When antiperovskite Ti3InN is calculated with WC, the theoretical VBM–CBM gap is 0.0 eV.
When ordered PbSnSe0.5Te1.5 [No. 12] is calculated with HSE06, the theoretical VBM–CBM gap is 0.6 eV.
When C10H6Cl2N2O4 [P-1] is calculated with HSE06+D3, the theoretical VBM–CBM gap is 2.4 eV.
When Mo4Co2NiPt [No. 25] is calculated with HSE06, the theoretical VBM–CBM gap is 0.0 eV.
We ran HSE06 on Ba5Sb2OS [P4/mmm] and found that its theoretical VBM–CBM gap is 1.2 eV.
We ran HSE06 on ordered Mg0.5Cd0.5Se [No. 123] and found that its theoretical VBM–CBM gap is 0.4 eV.
We ran HSE06 on Rb2K2ZnP2 [No. 166] and found that its theoretical VBM–CBM gap is 1.6 eV.
We ran CAM-B3LYP on Hg3Be5S7Se [No. 156] and found that its theoretical VBM–CBM gap is 4.1 eV.
We ran HSE06 on rhombohedral Bi (-2% biaxial strain in the (10-10) plane) and found that its theoretical VBM–CBM gap is 0.0 eV. When unstrained Bi (R-3m) is measured, the smallest direct gap is 0.01 eV (semimetal, gap at L point, approximate).
When NiCuAl2 [P4/mmm] (-1% biaxial strain in the (001) plane) is calculated with HSE06, the theoretical VBM–CBM gap is 0.0 eV.
When ordered Cu3VS2Te0.5Se1.5 [No. 8] (+1% biaxial strain in the (001) plane, other dimensions held) is calculated with HSE06, the theoretical VBM–CBM gap is 1.7 eV.
We ran r2SCAN50 on Ba2GeSe2S2 [No. 11] and found that its theoretical VBM–CBM gap is 5.3 eV.
When LiLa2FeO6 [No. 148] (-1.5% uniaxial strain along [0001]) is calculated with HSE06 (remark: not the ground state), the theoretical VBM–CBM gap is 2.6 eV.
We ran r2SCAN+rVV10 on HgGeTe [P3m1] and found that its theoretical VBM–CBM gap is 0.0 eV.
We ran HSE06 on H8Ni3P2O12 [No. 14] and found that its theoretical VBM–CBM gap is 5.2 eV.
We ran PBEsol on WZ InP (+2.25% shear strain between [0001] and [1-100]) and found that its theoretical VBM–CBM gap is 0.6 eV. Experimentally, InP (P63mc) has a band gap of 1.42 eV (nanostructure, 300 K, photoluminescence).
We ran PBEsol on Cd5S4Se [I4/m] (-2% uniaxial strain along [001]) and found that its theoretical VBM–CBM gap is 0.0 eV.
When CAl4Br6O [R3m] is calculated with HSEsol, the theoretical VBM–CBM gap is 2.8 eV.
When ordered Ta0.5Nb0.5As0.5P0.5 [No. 8] is calculated with r²SCAN, the theoretical VBM–CBM gap is 0.0 eV.
When RbBiCl6 [No. 166] (on the lattice of CsBiCl6) is calculated with evGW@r2SCAN, the theoretical VBM–CBM gap is 4.0 eV.
We ran HSE06 on ZrS [No. 129] (+2% uniaxial strain along [100], other dimensions held) and found that its theoretical VBM–CBM gap is 0.0 eV. When unstrained ZrS (NaCl type, Fm-3m) is measured, the band gap is 0 eV (a metal, no gap).
We ran LDA on V3Ga [No. 194] and found that its theoretical VBM–CBM gap is 0.0 eV. Experimentally, V3Ga (phase not stated) has a band gap of 0 eV (a metal, no gap).
We ran GFN1-xTB (tight binding) on TaNb3S8 [Imm2] (at 4.5 GPa) and found that its theoretical VBM–CBM gap is 0.0 eV.
When Li2AgTaSeS3 [Cc] is calculated with PBE0, the theoretical VBM–CBM gap is 2.2 eV.
When C4H7I2NS2 [Cc] (at 10 GPa) is calculated with HISS, the theoretical VBM–CBM gap is 3.5 eV.
When ZrSnS4 [P-4m2] is calculated with HSE06, the theoretical VBM–CBM gap is 1.8 eV.
We ran HSE06 on In3Al2P2N2As [No. 6] (+3% uniaxial strain along [001]) and found that its theoretical VBM–CBM gap is 0.0 eV.
When Ag6CdGa [No. 123] is calculated with HSE06, the theoretical VBM–CBM gap is 0.0 eV.
When TiPtO4 [P2/m] is calculated with rev-vdW-DF2, the theoretical VBM–CBM gap is 0.0 eV.
We ran HSE06 on PbZn3SSe3 [No. 25] and found that its theoretical VBM–CBM gap is 1.4 eV.
When Ag6BiSbS4Se4 [P1] is calculated with LDA, the theoretical VBM–CBM gap is 0.0 eV.
When monoclinic benzene (C6H6) [P21/c] (at 1 GPa) is calculated with mBEEF, the theoretical VBM–CBM gap is 4.6 eV.